Simulation summary

Q: What does HSE06 give for monoclinic TiCaKBr6 [C2/c, #15]?
A: The highest Ti on-site moment magnitude within atom-centered spheres is 0.88 Bohr magnetons.

Task: estimate the HSE06 result for tetragonal HgYbF4 [P4/mmm, #123].
Answer: highest Yb on-site moment magnitude within atom-centered spheres 0.98 Bohr magnetons

Task: estimate the HSE06 result for monoclinic CeCI [C2/m, #12].
Answer: highest Ce on-site moment magnitude within atom-centered spheres 0.94 Bohr magnetons

Task: estimate the HSE06 result for monoclinic Ir4NiCa15O24 [P2, #3].
Answer: highest Ni on-site moment magnitude within atom-centered spheres 1.69 Bohr magnetons and highest Ir on-site moment magnitude within atom-centered spheres 0.50 Bohr magnetons

Q: What does HSE06 give for triclinic C3H10CuO8 [P-1, #2]?
A: The highest Cu on-site moment magnitude within atom-centered spheres is 0.81 Bohr magnetons.

Q: What does HSE06 give for monoclinic CdAg3Cl8 [C2/m, #12]?
A: The highest Ag on-site moment magnitude within atom-centered spheres is 0.42 Bohr magnetons and the highest Cl on-site moment magnitude within atom-centered spheres is 0.26 Bohr magnetons.

Task: estimate the HSE06 result for AgRhTeO6 [P-31c].
Answer: highest Rh on-site moment magnitude within atom-centered spheres 0.59 Bohr magnetons, highest Ag on-site moment magnitude within atom-centered spheres 0.51 Bohr magnetons and highest O on-site moment magnitude within atom-centered spheres 0.13 Bohr magnetons

Task: estimate the HSE06 result for Al2TiBr8 [C2/c].
Answer: highest Ti on-site moment magnitude within atom-centered spheres 1.63 Bohr magnetons

Task: estimate the HSE06 result for monoclinic AlInFeF6 [C2, #5].
Answer: highest Fe on-site moment magnitude within atom-centered spheres 3.51 Bohr magnetons

Task: estimate the HSE06 result for rutile NiF2 [P4_2/mnm, #136].
Answer: highest Ni on-site moment magnitude within atom-centered spheres 1.76 Bohr magnetons
In the lab, NiF2 (P42/mnm) shows an ordered moment of 2 μB (tetragonal, for Ni, 23 K).

Task: estimate the HSE06 result for Ba3CoNb2O9 [P-3m1].
Answer: highest Co on-site moment magnitude within atom-centered spheres 2.66 Bohr magnetons
When Ba3CoNb2O9 (P-3m1) is measured, the ordered moment is 1.02 μB (for Co, 0.244 K, neutron powder diffraction).

Q: What does HSE06 give for triclinic MnC6O6N2H6S2F6 [P-1, #2]?
A: The highest Mn on-site moment magnitude within atom-centered spheres is 4.29 Bohr magnetons.

Task: estimate the HSE06 result for tetragonal Mn2RbCs2Br7 [I4/mmm, #139].
Answer: highest Mn on-site moment magnitude within atom-centered spheres 4.52 Bohr magnetons

Q: What does HSE06 give for monoclinic Fe3CaF9 [P2_1/m, #11]?
A: The highest Fe on-site moment magnitude within atom-centered spheres is 4.09 Bohr magnetons.

Q: What does HSE06 give for monoclinic VLiRb2Cl6 [C2/m, #12]?
A: The highest V on-site moment magnitude within atom-centered spheres is 1.76 Bohr magnetons.

Task: estimate the HSE06 result for trigonal EuNiO2H2Cl2 [P3m1, #156].
Answer: highest Eu on-site moment magnitude within atom-centered spheres 6.68 Bohr magnetons, highest Ni on-site moment magnitude within atom-centered spheres 1.74 Bohr magnetons and highest Cl on-site moment magnitude within atom-centered spheres 0.10 Bohr magnetons

Task: estimate the HSE06 result for monoclinic Hg4AgF10 [C2/m, #12].
Answer: highest Ag on-site moment magnitude within atom-centered spheres 0.61 Bohr magnetons and highest F on-site moment magnitude within atom-centered spheres 0.11 Bohr magnetons

Task: estimate the HSE06 result for CoFeAlO4 [P41].
Answer: highest Fe on-site moment magnitude within atom-centered spheres 3.84 Bohr magnetons and highest Co on-site moment magnitude within atom-centered spheres 2.54 Bohr magnetons

Q: What does HSE06 give for Pd2AuF6 [C2/m]?
A: The highest Au on-site moment magnitude within atom-centered spheres is 0.59 Bohr magnetons.

Q: What does HSE06 give for CeHfF7 [P21]?
A: The highest Ce on-site moment magnitude within atom-centered spheres is 0.94 Bohr magnetons.

Q: What does HSE06 give for Ta2VO6 [P-31m]?
A: The highest V on-site moment magnitude within atom-centered spheres is 2.33 Bohr magnetons.

Q: What does HSE06 give for monoclinic IrRhSr2O6 [C2/m, #12]?
A: The highest Ir on-site moment magnitude within atom-centered spheres is 0.85 Bohr magnetons and the highest O on-site moment magnitude within atom-centered spheres is 0.12 Bohr magnetons.

Q: What does HSE06 give for triclinic Cu2Fe3SbP6O24 [P1, #1]?
A: The highest Fe on-site moment magnitude within atom-centered spheres is 4.06 Bohr magnetons and the highest Cu on-site moment magnitude within atom-centered spheres is 0.81 Bohr magnetons.

Task: estimate the HSE06 result for monoclinic Tl2CuSe2O6 [C2/m, #12].
Answer: highest Cu on-site moment magnitude within atom-centered spheres 0.72 Bohr magnetons

Task: estimate the HSE06 result for Na2ZnU2(C2O4)6·4H2O [P-1].
Answer: highest U on-site moment magnitude within atom-centered spheres 1.75 Bohr magnetons

Task: estimate the HSE06 result for rhombohedral CoCuO3 [R-3, #148].
Answer: highest Cu on-site moment magnitude within atom-centered spheres 1.05 Bohr magnetons

Q: What does HSE06 give for orthorhombic Co2MgAgF8 [Amm2, #38]?
A: The highest Co on-site moment magnitude within atom-centered spheres is 2.64 Bohr magnetons and the highest Ag on-site moment magnitude within atom-centered spheres is 0.61 Bohr magnetons.

Task: estimate the HSE06 result for C2/c FeSiO3 clinopyroxene.
Answer: highest Fe on-site moment magnitude within atom-centered spheres 3.52 Bohr magnetons

Q: What does HSE06 give for orthorhombic CrCs2BrCl5 [Fmm2, #42]?
A: The highest Cr on-site moment magnitude within atom-centered spheres is 2.47 Bohr magnetons, the highest Br on-site moment magnitude within atom-centered spheres is 0.22 Bohr magnetons and the highest Cl on-site moment magnitude within atom-centered spheres is 0.17 Bohr magnetons.

Task: estimate the HSE06 result for monoclinic ScCo3Tl2F12 [C2/m, #12].
Answer: highest Co on-site moment magnitude within atom-centered spheres 2.87 Bohr magnetons and highest F on-site moment magnitude within atom-centered spheres 0.12 Bohr magnetons

Q: What does HSE06 give for Fr2CrBr4 [I4/mmm]?
A: The highest Cr on-site moment magnitude within atom-centered spheres is 3.60 Bohr magnetons.

Q: What does HSE06 give for NbVMoO6 [C2/c]?
A: The highest V on-site moment magnitude within atom-centered spheres is 1.50 Bohr magnetons and the highest Mo on-site moment magnitude within atom-centered spheres is 1.16 Bohr magnetons.